First-principles data

orthorhombic RhPtPdSn in Pmmm, no. 47, neutral missing Pt atom, 32-atom simulation cell | HSE03 | electronic density of states near the Fermi level (within about 0.4 eV) 0.626 states/eV per atom
orthorhombic V5Mn6Ge in Cmmm, no. 65, (010) face, 12.0 Å thick film | r2SCAN+rVV10 (remark: doubtful: it includes the strain energy of another functional's geometry) | surface formation energy 2.60 J/m^2
monoclinic La2WMoC3 in Cm, no. 8 | r2SCAN meta-GGA | mean atomic volume 16.5 Å3/atom
NaCu4S4 in P-3m1, (11-20) surface, 7.5 Å film | r2SCAN meta-GGA | average distance from each atom to its closest neighbor 2.248 angstrom | slab thickness between the outermost nuclei 6.240 angstrom | minimum interatomic distance 2.061 angstrom
VP in I41md | DFT (PBEsol) | calculated band gap E_g 0.00 eV
hexagonal Zr3Ir2RhAl3 in P-62m, no. 189, (10-10) face, 6.1 Å thick film | r2SCAN+SOC (remark: doubtful: it includes the strain energy of another functional's geometry) | surface formation energy 2.19 J/m^2
monoclinic AlSBr in C2/m, no. 12, Ge incorporated on the Al sublattice, site fraction 1/12 | r2SCAN+D3(BJ) | net μ_spin per cell 1 Bohr magnetons | largest local spin magnetic moment μ_spin 0.209 Bohr magnetons
monoclinic Mg2PdAu6 in C2/m, no. 12, Pb incorporated on the Mg sublattice, site fraction 1/8 | r2SCAN meta-GGA | lattice parameter a 12.52 angstrom | b 3.992 angstrom | c-axis length 6.592 angstrom | average bond length at the dopant site (12 nearest neighbors) 2.983 angstrom | lattice volume change on a per-atom basis 1.787 %
ZrSe3 in P21/m, Cu substituting for Zr, 1 in 8 | r2SCAN+rVV10 | energy of substitution 6.02 eV
tetragonal TiCuAl in I4mm, no. 107, Zn incorporated on the Cu sublattice, site fraction 1/9 | optB88-vdW (remark: doubtful: it includes the strain energy of another functional's geometry) | energy of substitution 0.13 eV
tetragonal AgCu4 in P4/nmm, no. 129, Co incorporated on the Cu sublattice (site 3 of 4), doped with 12.5% cobalt | DFT (PBEsol) | electronic density of states near the Fermi level (within about 0.4 eV) 0.494 states/eV per atom | spin polarization around the Fermi energy -39.24 % | net μ_spin per cell 1.562 Bohr magnetons | largest local spin magnetic moment μ_spin 1.668 Bohr magnetons
cubic SrRuO3 in Pm-3m | DFT (PBEsol) (remark: doubtful) | bulk elastic modulus 181 GPa [experiment: SrRuO3 (orthorhombic perovskite, Pnma): bulk modulus = 192 GPa (powder, 300 K, high-pressure XRD equation of state)]